Computed values

formula & space group & system & method & remark & result & measured \\
\hline
orthorhombic Ge1 O8 Si3 & Cmmm & +1.5% biaxial strain in the (010) plane & PBE & - & longest distance from Ge to its first shell of neighbours 1.919 Å; strain normal to the (010) plane -0.410 % & - \\
SnO2 & R32 & - & SevenNet-l3i5+D3(BJ) (machine-learned potential) & - & volume 26.8 Å³ per atom & SnO2 (P42/mnm): volume = 11.92 Å³/atom (diffraction) \\
Rb4PtPdC4 & P-3m1 & +1.5% biaxial strain in the (0001) plane & PBE0@PBE & - & calculated smallest direct gap 2.968 eV & - \\
MgZnCl4 & C2/m & -0.8% biaxial strain in the (100) plane & PBE+D3(BJ) & - & lowest optical phonon at the zone centre (negative if imaginary) 90.77 cm⁻¹ & - \\
monoclinic tin vanadium oxide (SnV4O12) & C2 & - & r²SCAN & - & net moment 0.00 μB per atom & - \\
Sr2BiTaO6 & Amm2 & - & r²SCAN+rVV10 & - & mean electron mass 0.87 electron masses & - \\
monoclinic Bi3 Sb1 Se3 Te3 & Pm & - & PBE+D3(BJ) & - & lowest optical phonon at the zone centre (negative if imaginary) 36.20 cm⁻¹ & - \\
monoclinic Ge2 S2 Sc2 Te3 & Cm & - & PET-OMat-S (machine-learned potential) & - & lowest optical phonon at the zone centre (negative if imaginary) -119.5 cm⁻¹ & - \\
trigonal B3 N2 P1 & P3m1 & - & PBEsol & - & volume 7.6 Å³ per atom & - \\
Sb4S3Te3 & C2/m & - & r²SCAN & doubtful: it includes the strain energy of another functional's geometry & energy of formation -0.14 eV per atom & - \\
CoPtPdNi & Pm & - & EAM (force field) & - & bulk modulus 208 GPa & - \\
Cd1 H2 O2 & - & freestanding sheet & LDA+U & - & ionization potential 4.61 eV & - \\
monoclinic LaTaO4 & - & +0.5% uniaxial strain along [010] & LDA & - & hole mass (harmonic mean over directions) 1.800 m_e; energy relative to the unstrained cell 0.184 meV/atom; uniaxial stress, positive in tension 1.016 GPa & - \\
hexagonal Ti-Sn compound Ti2Sn & P63/mmc & at 10 GPa & PBE & doubtful & density of states within about 0.2 eV of the Fermi level 0.491 states/eV per atom & - \\
RbLaS2 & R-3m & - & PBEsol & - & calculated smallest direct gap 2.782 eV & - \\
trigonal yttrium bismuth indium oxide (YBiIn2O6) & P-3m1 & +1.5% biaxial strain in the (0001) plane & PBEsol & - & hole mass (harmonic mean over directions) 1.711 m_e; energy relative to the unstrained cell 4.068 meV/atom; mean in-plane stress, positive in tension 2.950 GPa & - \\
alpha-TiO & - & +1% biaxial strain in the (001) plane & PBEsol & - & energy relative to the unstrained cell 2.723 meV/atom; mean in-plane stress, positive in tension 4.064 GPa & - \\
Zr2N2O & I4/mmm & - & revTPSS & doubtful & hole mass (harmonic mean over directions) 0.652 m_e & - \\
Ag & - & - & r²SCAN & - & bulk modulus 105 GPa & bulk modulus = 103 GPa (fcc, polycrystal) \\
Mo1 Se1 Te1 & - & freestanding sheet & PBE & - & mean in-plane Young's modulus of the sheet 90.78 N/m & - \\
rhombohedral manganese tungsten fluoride (MnWF6) & R-3 & +0.8% biaxial strain in the (0001) plane & PBE & - & density of states within about 0.2 eV of the Fermi level 0.828 states/eV per atom; spin polarisation near the Fermi level -100 %; largest spin moment on one atom 4.518 μB & - \\
tetragonal Ag1 I1 O4 & I-42m & +2.4% biaxial strain in the (001) plane & PBE+D3(BJ) & - & calculated smallest direct gap 0.690 eV & - \\
tetragonal Sb1 Te1 Th1 & P4/nmm & +0.5% biaxial strain in the (001) plane & r²SCAN & - & volume 30.4 Å³ per atom & - \\
GeSi4C5 & I-4 & on the lattice of SnSi4C5 & PBEsol & doubtful & mean electron mass 0.30 electron masses & - \\